Compound, Space group, Theory, Remark, Result, experiment
Ga1 O1 Sn1 Y4, No. 63, DFT (r2SCAN), -, resistivity times mean free path along worst axis 43.2 ×10⁻¹⁶ Ω m²; spin polarisation of current 40 %, -
F6 Mg1 Re1, No. 148, r2SCAN shifted to the HSE06 gap, -, onset of direct absorption at 1 per μm 6.00 eV; theoretical onset above band gap 1.87 eV; onset of direct absorption at 10 per μm 8.09 eV; direct absorption at 589 nm 0.00 per μm; efficiency of an ideal solar cell 0.5 μm thick by direct absorption 0.0 %, -
ThFe2Si2, I4/mmm, DFT (r2SCAN), -, field gradient Vzz (Si) 2.82 ×10²¹ V/m²; field gradient's asymmetry (Si) 0.21, -
Au1 S2 Sb1, No. 15, hybrid DFT (HSE06), -, theoretical band gap 1.72 eV, -
Ag3 Au4, No. 139, DFT (r2SCAN), -, formation energy -0.03 eV/atom, -
Cr2 Ga4 Sc1, No. 139, DFT (r2SCAN), -, resistivity times mean free path along worst axis 27.8 ×10⁻¹⁶ Ω m², -
O1 Sc3 Zn1, No. 176, DFT (r2SCAN), -, plasma frequency 1.30 eV; rms Fermi velocity 2.05 ×10⁵ m/s; resistivity times mean free path 64.4 ×10⁻¹⁶ Ω m²; lowest plasma frequency 1.18 eV; highest plasma frequency 1.53 eV; resistivity times mean free path along best axis 55.1 ×10⁻¹⁶ Ω m², -
Ir3 V1 Zr2, No. 194, DFT (r2SCAN), -, "electrons per atom (filled shells, Zr 4d) 3.0; band centre from the Fermi level (filled shells, Zr 4d) -2.68 eV; electrons per atom (filled shells, V 3d) 3.9; band centre from the Fermi level (filled shells, V 3d) -2.34 eV; electrons per atom (filled shells, Ir 5d) 7.9; band centre from the Fermi level (filled shells, Ir 5d) -3.59 eV", -
CaMg2P2, P-3m1, DFT (r2SCAN), -, hole mass (in the ab plane) 1.2 m_e; hole mass (along c) 0.25 m_e, -
Ag7 Sr1 Zn5, No. 44, DFT (r2SCAN), -, field gradient Vzz (Sr) 1.35 ×10²¹ V/m²; field gradient's asymmetry (Sr) 0.70; quadrupole coupling size (Sr) 9.93 MHz; highest NQR line (Sr) 1.59 MHz, -
Cu1 Nb1 Pd1 Ti1, No. 99, DFT (r2SCAN), -, states at the Fermi level per eV per atom of its element (Ti 3d) 0.60; states at the Fermi level per eV per atom of its element (Nb 4d) 1.00; states at the Fermi level per eV per atom of its element (Pd 4d) 0.17; states at the Fermi level per eV per atom of its element (Cu 3d) 0.11, -
Ga1 Ge2 Ni8, No. 12, DFT (r2SCAN), -, interband ε2 (3 eV) 9.1; interband ε2 (5 eV) 9.1, -
Ca4Au3Bi, I4/mmm, DFT (r2SCAN), "metallic, and in good metals electrons carry most of the heat", bulk over shear modulus 2.04; longitudinal sound speed 3.25 km/s; transverse sound speed 1.77 km/s; mean sound speed 1.97 km/s; Debye temperature 200 K; minimum lattice thermal conductivity 0.44 W/(m K), -
N1 Nb1 Pt1 Ti2, No. 123, DFT (r2SCAN), -, unscreened plasma energy of free electrons 3.69 eV; least unscreened plasma energy over polarisations 3.48 eV; lowest plasmon 13.59 eV; sunlight absorbed by an opaque piece 43 %; daylight through a 10 nm film 21 %; width of hyperbolic range 0.00 eV, -
In3 Mg2 Zn2, No. 65, DFT (r2SCAN), -, formation energy -0.06 eV/atom, -
Ba2 Ir1 O4, No. 123, hybrid DFT (HSE06), -, theoretical band gap 2.36 eV, "Ba2 Ir1 O4 (I4/mmm): band gap 0.11 eV (film, 295 K, optical absorption edge)"
Al1 Mn6 Si1, No. 123, DFT (r2SCAN), -, formation energy -0.23 eV/atom, -
Co2 Rh3, No. 71, DFT (r2SCAN), -, nearest neighbours (Co–Rh) 2.48 Å; nearest neighbours (Rh–Rh) 2.65 Å, -
Ga1 Mg4 Sn3 Sr2, No. 115, DFT (r2SCAN), -, "electrons per atom (filled shells, Sn 5p) 4.1; band centre from the Fermi level (filled shells, Sn 5p) -1.94 eV", -
Sr2Ru2GeN, Immm, DFT (r2SCAN), -, mean interband ε2 from 800 to 2500 nm 11, -
ordered Ca3Ga0.5Al0.5, No. 139, DFT (r2SCAN), -, mean Bader charge (Ca) 0.71 e; mean Bader charge (Ga) -2.08 e; mean Bader charge (Al) -2.17 e, -
In1 La2 Sn8, No. 123, DFT (r2SCAN), -, permittivity at 633 nm (ε1) -15; permittivity at 633 nm (ε2) 24, -
B1 Cr2 Pt6, No. 225, DFT (r2SCAN), -, colour CIELAB (L*) 84; colour CIELAB (a*) -4; colour CIELAB (b*) 4; colour CIELAB (C*) 5, -
ScHfRuCu, P4mm, DFT (r2SCAN), -, interband ε2 (0.5 eV) 6.8; interband ε2 (0.75 eV) 16; interband ε2 (1 eV) 21; interband ε2 (1.25 eV) 18; interband ε2 (1.5 eV) 19; interband ε2 (2 eV) 16, -